Calculated properties

Ru1 Zn3 (No. 139); r2SCAN+rVV10//rev-vdW-DF2 (remark: only collinear orders in a small cell were searched); total magnetic moment per formula unit 0.00 μ_B; max. atomic moment 0.78 μ_B
F3 O1 W1 (No. 19); RPBE//rev-vdW-DF2 (remark: open d shells are described poorly without a U; only collinear orders in a small cell were searched); total magnetic moment per formula unit 1 μ_B; max. atomic moment 0.83 μ_B
triniobium octabromide (No. 166); optB88-vdW//rev-vdW-DF2 (remark: open d shells are described poorly without a U; only collinear orders in a small cell were searched); total magnetic moment per formula unit 0.00 μ_B; max. atomic moment 0.12 μ_B
iridium tetrafluoride (No. 43); RPBE//rev-vdW-DF2 (remark: open d shells are described poorly without a U; only collinear orders in a small cell were searched); total magnetic moment per formula unit 1 μ_B; max. atomic moment 0.65 μ_B
vanadium(III) fluoride (No. 167); rev-vdW-DF2 (remark: open d shells are described poorly without a U; only collinear orders in a small cell were searched); total magnetic moment per formula unit 2 μ_B; max. atomic moment 1.84 μ_B
heptascandium decachloride (No. 12); rev-vdW-DF2 (remark: has imaginary modes; open d shells are described poorly without a U; only collinear orders in a small cell were searched); total magnetic moment per formula unit 0.10 μ_B; max. atomic moment 0.10 μ_B
Magnéli phase V₅O₉; r2SCAN+rVV10//rev-vdW-DF2 (remark: open d shells are described poorly without a U; only collinear orders in a small cell were searched); total magnetic moment per formula unit 7 μ_B; max. atomic moment 1.54 μ_B
tricobalt boride (No. 62); r2SCAN+rVV10//rev-vdW-DF2 (remark: only collinear orders in a small cell were searched); total magnetic moment per formula unit 4.26 μ_B; max. atomic moment 1.45 μ_B; vs measured: ordered moment 1.116 μB (for Co, saturation magnetization)